DFT (r2SCAN) gives V2Al (Cmcm) a mean atomic volume of 13.8 A^3/atom.
hybrid DFT (HSE06) predicts that 211 MAX phase Ta2AlC has a mean atomic volume of 14.2 A^3/atom.
DFT (LDA) gives Sn3Pb3Si2 (P3m1) (+1% biaxial strain in the (0001) plane) a mean atomic volume of 31.1 A^3/atom.
PET-MAD-S 1.6 (machine-learned potential) gives Pb5SnSe3Te3 (P3m1) a mean atomic volume of 32.0 A^3/atom.
LAK gives Al3PSb2 (I-4m2) (at 1.5 GPa) a mean atomic volume of 26.5 A^3/atom.
r2SCAN+rVV10 predicts that 2H-BaNiO3 (P63/mmc) (-1.5% biaxial strain in the (10-10) plane) has a mean atomic volume of 12.7 A^3/atom. Experimentally, unstrained BaNiO3 (P63/mmc) has a volume of 13.20 Å³/atom (diffraction).
r2SCAN+rVV10 predicts that CoNi3 (R-3m) (+0.8% biaxial strain in the (0001) plane) has a mean atomic volume of 10.6 A^3/atom.
DFT-PBEsol predicts that ordered W0.5Mo0.5Si1.25Ge0.75 (I4mm) has a mean atomic volume of 13.9 A^3/atom.